First-principles data

1. rock salt PbTe (Fm-3m, #225), -1.5% biaxial strain in the (110) plane, other dimensions held: LDA (remark: doubtful) mean clamped-ion dielectric constant 29.88, directionally averaged long-wavelength refractive index 5.466 [observed: PbTe (Fm-3m): electronic permittivity = 33.4 (5e+17 carriers per cm³, 300 K, p-type); unstrained PbTe (Fm-3m): refractive index = 5.5 (infrared)]
2. wurtzite GaN: PBE mean clamped-ion dielectric constant 5.779, directionally averaged long-wavelength refractive index 2.404 [observed: electronic permittivity = 5.35 (wurtzite, high-frequency), refractive index = 2.5 (wurtzite)]
3. MgCdZnTe3 (P3m1, #156): PBE (remark: doubtful) mean clamped-ion dielectric constant 7.730, directionally averaged long-wavelength refractive index 2.780
4. ZrSi5C6 (P3m1, #156), on the lattice of TiSi5C6: PBEsol (remark: doubtful) mean clamped-ion dielectric constant 11.27, directionally averaged long-wavelength refractive index 3.357
5. In2GaAlP4 (Cm): PBEsol (remark: doubtful) mean clamped-ion dielectric constant 10.29, directionally averaged long-wavelength refractive index 3.208
6. KGaF4 (I-4m2): r2SCAN mean clamped-ion dielectric constant 1.887
7. rock salt TlI, +1% biaxial strain in the (001) plane, other dimensions held: r2SCAN mean clamped-ion dielectric constant 4.972 [observed: unstrained TlI (Cmcm): electronic permittivity = 7.7 (square of refractive index, labelled sodium D line)]
8. LiH (Fm-3m): PBE+D3 mean clamped-ion dielectric constant 4.515, directionally averaged long-wavelength refractive index 2.125, refractive index difference ne − no 0.000 [observed: electronic permittivity = 3.61, refractive index = 1.9847 (at 589.2 nm, 298 K, prism refraction)]
9. rock-salt RbBr (Fm-3m): PBE mean clamped-ion dielectric constant 2.460, directionally averaged long-wavelength refractive index 1.569, refractive index difference ne − no 0.000 [observed: electronic permittivity = 2.34 (NaCl type), refractive index = 1.553 (single crystal, at 589 nm, 298 K)]
10. ordered AgGa0.5Al0.5O2 (C2/m, #12): PBEsol (remark: doubtful) mean clamped-ion dielectric constant 6.151, directionally averaged long-wavelength refractive index 2.480
11. MgBe2N2 (P-3m1): LDA mean clamped-ion dielectric constant 4.657, directionally averaged long-wavelength refractive index 2.158, refractive index difference ne − no 0.076
12. zinc-blende CdS (F-43m), +3% uniaxial strain along [001]: PBEsol (remark: doubtful) mean clamped-ion dielectric constant 6.512, directionally averaged long-wavelength refractive index 2.552 [observed: unstrained CdS (hawleyite, F-43m): refractive index = 2.5 (at 589 nm); unstrained CdS (zincblende, F-43m): electronic permittivity = 5.27]